Q: What does G0W0+BSE give for C6H10O6 in C2?
A: The ground-state direct-exciton binding energy is 2.902 eV, the energy of the first bright exciton is 7.318 eV and the refractive index n at 589 nm with electron-hole interaction is 1.517.

Task: estimate the HSE06 result for MgMnCoPt in P-42m (under biaxial strain of +2% in the (100) plane) (remark: doubtful: the cells may be in different spin or electronic states, so their differences needn't come from the stated change).
Answer: volume per atom 15.4 Å^3/atom

Task: estimate the GGA-PBEsol result for cadmoselite (CdSe) (remark: doubtful: it includes the strain energy of another functional's geometry).
Answer: formation energy per atom -0.57 eV/atom
Measurements on it find a formation enthalpy of -144.8 kJ/mol (hexagonal, 298 K).

Task: estimate the r²SCAN result for C6H3I2NO3 in P-1.
Answer: theoretical minimum vertical band gap 1.963 eV

Q: What does rVV10 give for Zr5SSe9 in P3m1?
A: The single-crystal elastic constant C33 is 44.14 GPa, the single-crystal elastic constant C44 is 11.12 GPa and the Poisson's ratio (Hill) is 0.239.

Task: estimate the WC result for WTiIr2O8 in Cmm2 (remark: doubtful: it includes the strain energy of another functional's geometry).
Answer: formation energy per atom -1.75 eV/atom

Q: What does SOGGA give for Hf2STe3 in P-3m1 (remark: doubtful: it includes the strain energy of another functional's geometry)?
A: The formation energy per atom is -0.96 eV/atom.

Q: What does r²SCAN give for antiperovskite Ca3SnO (uniaxial strain ε = +0.75% along [111])?
A: The volume per atom is 22.6 Å^3/atom.
In experiments on unstrained Ca3SnO (Pm-3m), the volume is 22.59 Å³/atom (diffraction).

Q: What does r²SCAN give for Ag12NiIn3 in P4/mmm (uniaxial strain ε = +2.4% along [001])?
A: The average strain perpendicular to the loading direction is -0.978 %.

Q: What does GGA-PBEsol give for Tl4IrS4 in C2/m?
A: The bulk modulus B is 51 GPa.

Q: What does GGA-PBEsol give for La3PdGa5 in P-62m?
A: The volume per atom is 21.8 Å^3/atom.

Q: What does vdW-DF3-opt2 give for SrPbGe2O6 in Fm-3m (uniaxial strain ε = -0.75% along [111])?
A: The theoretical Eg is 0.00 eV.

Q: What does HSE06 give for SrCaIr2O6 in C2/m?
A: The formation energy per atom is -1.69 eV/atom.

Q: What does vdW-DF3-opt2 give for Ba2AsH in P4/nmm?
A: The formation energy per atom is -0.97 eV/atom.

Task: estimate the PET-OMat-S (machine-learned potential) result for MnPt4Ni4 in I4/mmm.
Answer: Voigt–Reuss–Hill shear modulus 72.99 GPa, VRH-averaged elastic modulus E 193.1 GPa, single-crystal elastic constant C11 291.5 GPa, single-crystal elastic constant C12 104.0 GPa, single-crystal elastic constant C13 151.2 GPa and single-crystal elastic constant C33 241.3 GPa

Task: estimate the HSE06 result for Pb2Hg4SSe5 in P3m1.
Answer: electron effective mass 0.11 mₑ

Task: estimate the HSE06 result for SnGe2C4Si in Aem2.
Answer: density 5.727 g/cm3, ⟨dNN⟩ 1.946 angstrom, a-axis lattice constant 6.539 angstrom, lattice parameter b 6.520 angstrom and lattice constant c 9.252 angstrom

Q: What does TM give for Nb2Se3 in P21/m?
A: The density of states N(E) averaged over approximately EF ± 0.2 eV is 0.500 states/eV per atom.

Q: What does r²SCAN give for CsKRhF6 in P3m1 (shear strain of +4.5% between the [0001] and [1-100] directions)?
A: The ⟨dNN⟩ is 2.147 angstrom, the minimum first-shell distance around Rh is 1.922 angstrom and the longest Rh–X distance (X = first-shell neighbor) is 1.935 angstrom.

Q: What does r²SCAN give for MnPd8 in I4/mmm (spins alternating (101) planes)?
A: The magnetic moment per atom is 0.00 μB/atom.

Task: estimate the PET-OMat-S (machine-learned potential) result for ZrNi2Hg3 in P6/mmm.
Answer: formation energy per atom 0.26 eV/atom

Q: What does r2SCAN+D3(BJ) give for C2N2Se in Cmce (at 8 GPa)?
A: The lowest zone-center optical phonon frequency (negative if imaginary) is -31.67 cm-1.

Q: What does GGA-PBEsol give for La2NiPtO6 in C2/m (spins parallel)?
A: The largest atomic spin magnetic moment is 1.410 Bohr magnetons.

Task: estimate the PET-OMAD-S (machine-learned potential) result for Ga4Al3Sb2As5 in Imm2.
Answer: lowest zone-center optical phonon frequency (negative if imaginary) 42.04 cm-1

Q: What does PET-OMAD-S+D3(BJ) (machine-learned potential) give for hexagonal ZnTe in P63mc (uniaxial strain ε = +2% along [11-20])?
A: The volume per atom is 27.2 Å^3/atom.
In the lab, unstrained ZnTe (P63mc) shows a volume of 27.59 Å³/atom (diffraction).

Task: estimate the BLYP+SOC result for CrPt6Sn in P4/mmm (lattice parameters set to CrRh6Sn values).
Answer: magnetic moment per atom 0.34 μB/atom

Q: What does r²SCAN give for Ti2Bi in I4/mmm (at 6 GPa)?
A: The density of states N(E) averaged over approximately EF ± 0.2 eV is 1.035 states/eV per atom.

Q: What does r²SCAN give for Zn4SSe3 in Amm2 (uniaxial strain ε = -1.5% along [010])?
A: The a-axis lattice constant is 3.957 angstrom, the lattice parameter b is 7.795 angstrom, the lattice constant c is 11.29 angstrom, the density is 5.061 g/cm3, the ⟨dNN⟩ is 2.387 angstrom and the minimum first-shell distance around S is 2.345 angstrom.

Q: What does r2SCAN+D3(BJ) give for Ge6H22N2O6P2 in P21/c?
A: The density is 2.279 g/cm3, the ⟨dNN⟩ is 1.346 angstrom, the a-axis lattice constant is 6.113 angstrom, the lattice parameter b is 8.766 angstrom, the lattice constant c is 17.54 angstrom and the cell angle beta (conventional cell) is 93.26 degrees.

Q: What does HSEsol give for NaBi2TaO6 in R3 (R3-type order, 46% pairs of dissimilar atoms) (remark: doubtful: it includes the strain energy of another functional's geometry)?
A: The configurational energy relative to the ordered R3 structure containing 100% unlike pairs is 42.44 meV atom⁻¹.

Q: What does SevenNet-0 (machine-learned potential) give for Ti3Cu5Al2 in P4/mmm?
A: The volume per atom is 14.1 Å^3/atom.

Q: What does rVV10 give for C7H4F2Se in P21/m (P = 0.5 GPa)?
A: The volume per atom is 12.8 Å^3/atom.